First-principles data

Crystal & Space group & Case & Method & Remark & V/N [Å³/atom] & measured \\
\hline
NaMgSb & P4/nmm & - & PBE+D4 & doubtful: the cell isn't fully relaxed & 27.4 & volume = 27.57 Å³/atom (diffraction) \\
Cu$_{12}$As$_4$S$_{13}$ & I$\bar{4}$3m, no. 217 & biaxially strained by -1% in the (001) plane & GGA-PBEsol & - & 17.4 & unstrained Cu12As4S13 (I-43m): volume = 18.24 Å³/atom (diffraction) \\